Calculated properties

When L12 VNi3 is calculated with r2SCAN (remark: without LO-TO splitting), the top optical phonon is 282 cm⁻¹.
When Mg2CdSe3 in Cc, no. 9 is calculated with DD-r²SCANH, the calculated band gap is 3.50 eV.
When HfAuAl in P63/mmc, no. 194 is calculated with PET-OMat-S (machine-learned potential), the lowest optical phonon at the zone centre (negative if imaginary) is -34.33 cm⁻¹.
We ran PBEsol on Co2NiZnN in P4/mmm and found that its elastic constant C13 is 150.3 GPa, its elastic constant C33 is 385.2 GPa, its elastic constant C44 is 60.36 GPa, its largest spin moment on one atom is 0.542 μB, its Poisson's ratio (Hill average) is 0.328 and its longitudinal speed of sound in a polycrystal is 6.359 km/s.
We ran r²SCAN+rVV10 on LaAlTa2O8 in Cmmm, no. 65 and found that its volume is 12.3 Å³ per atom.
We ran PBEsol on AgAlSiS4 in I-4 and found that its hole mass (harmonic mean over directions) is 1.015 m_e, its shear modulus (Hill average) is 23.56 GPa, its Young's modulus (Hill average) is 59.65 GPa, its elastic constant C11 is 63.19 GPa and its elastic constant C12 is 25.90 GPa.
When NaIn2BiI6 in R3, no. 146 is calculated with AM05, the elastic constant C13 is 11.17 GPa, the elastic constant C33 is 12.73 GPa, the elastic constant C44 is 3.16 GPa, the Poisson's ratio (Hill average) is 0.418, the longitudinal speed of sound in a polycrystal is 1.879 km/s and the transverse speed of sound in a polycrystal is 0.703 km/s.
We ran PET-OMAD-S (machine-learned potential) on Nb5Ta in C2/m, no. 12 and found that its shear modulus (Hill average) is 21.83 GPa, its Young's modulus (Hill average) is 62.51 GPa, its Poisson's ratio (Hill average) is 0.431, its longitudinal speed of sound in a polycrystal is 4.218 km/s, its transverse speed of sound in a polycrystal is 1.465 km/s and its elastic Debye temperature is 190.8 K.
When GaAl2P3 in Imm2, no. 44 (uniaxial [100] strain of +2%) is calculated with PBEsol, the static permittivity is 11.3.
When GaAl2PAs2 in I-4m2 is calculated with PBEsol (remark: doubtful), the mean electron mass is 0.34 electron masses.
When CaSb2SnO6 in R3, no. 146 (+0.75% [1-100]/[0001] shear strain) is calculated with r²SCANh, the calculated band gap is 4.26 eV.
When Ca4SnAs7 in Cm, no. 8 is calculated with HSE06, the density of states within about 0.4 eV of the Fermi level is 0.169 states/eV per atom.
When MoIr in P4/mmm, no. 123 is calculated with r2SCAN, the energy of formation is -0.31 eV per atom.
We ran HISS on L12 Fe3Ga and found that its net moment is 2.12 μB per atom.
In experiments on ScVO4 (I41/amd), the volume is 11.79 Å³/atom (296 K, diffraction). We ran PET-MAD-S 1.6 (machine-learned potential) on ScVO4 in C2/m and found that its volume is 12.8 Å³ per atom.
We ran PBEsol on HSE06 bands with spin–orbit coupling on K2NaP in F-43m, no. 216 and found that its electron mobility at 300 K (mean over directions) is 167.7 cm²/(V s).
We ran MACE-MPA-0 (machine-learned potential) on LaPdIn3 in I4mm, no. 107 and found that its shear modulus (Hill average) is 16.65 GPa, its Young's modulus (Hill average) is 45.91 GPa, its elastic constant C11 is 80.40 GPa, its elastic constant C12 is 43.94 GPa, its elastic constant C13 is 61.54 GPa and its elastic constant C33 is 78.10 GPa.
We ran LDA on Sn9C in R3m, no. 160 and found that its volume is 30.4 Å³ per atom.
When TiNb2N3 in P63mc is calculated with PBEsol (remark: without LO-TO splitting), the top optical phonon is 613 cm⁻¹.
We ran r2SCAN on ordered GaP0.8As0.2 in Imm2, no. 44 (remark: without LO-TO splitting) and found that its top optical phonon is 387 cm⁻¹.
When Ca2HfZrN4 in P2/m, no. 10 is calculated with MS-PBEl, the hole mass (harmonic mean over directions) is 0.400 m_e.
We ran LDA on Ga2AlPAs2 in I-4m2 and found that its bulk modulus is 81 GPa.
In experiments on ZnTe (P63mc), the volume is 27.59 Å³/atom (diffraction). When wurtzite zinc telluride is calculated with PBEsol, the volume is 27.9 Å³ per atom.
When B4 magnesium selenide (biaxially strained by +1.5% in the (11-20) plane) is calculated with PBEsol, the volume is 26.5 Å³ per atom.
We ran HSE06 on ordered Mg0.6Zn0.4Te in I-4m2, no. 119 and found that its energy of formation is -0.86 eV per atom.
We ran PET-OMat-S (machine-learned potential) on Cr3N in P6322 (-1.5% biaxial strain in the (0001) plane) (remark: without LO-TO splitting) and found that its top optical phonon is 666 cm⁻¹.
We ran PBEsol on YScAlN3 in P3m1, no. 156 (remark: doubtful: the gap is so narrow that the bands may be inverted) and found that its hole mass (harmonic mean over directions) is 0.431 m_e.
We ran PBEsol on SrLa2SnO6 in R-3, no. 148 (uniaxial [11-20] strain of -3%) and found that its volume is 15.3 Å³ per atom.
When La2W4PbSiGe2C2 in I4mm, no. 107 is calculated with mBEEF, the energy of formation is -0.18 eV per atom.
We ran PET-OMat-S (machine-learned potential) on pseudobrookite-type Ga2TiO5 and found that its volume is 11.6 Å³ per atom.
We ran PET-MAD-S 1.6 (machine-learned potential) on HfTiN in P4/nmm and found that its shear modulus (Hill average) is 105.2 GPa, its Young's modulus (Hill average) is 259.0 GPa, its elastic constant C11 is 298.8 GPa, its elastic constant C12 is 125.1 GPa, its elastic constant C13 is 102.7 GPa and its elastic constant C33 is 210.2 GPa.
We ran PBEsol on PbBi2TiO6 in R3, no. 146 and found that its energy of formation is -1.73 eV per atom.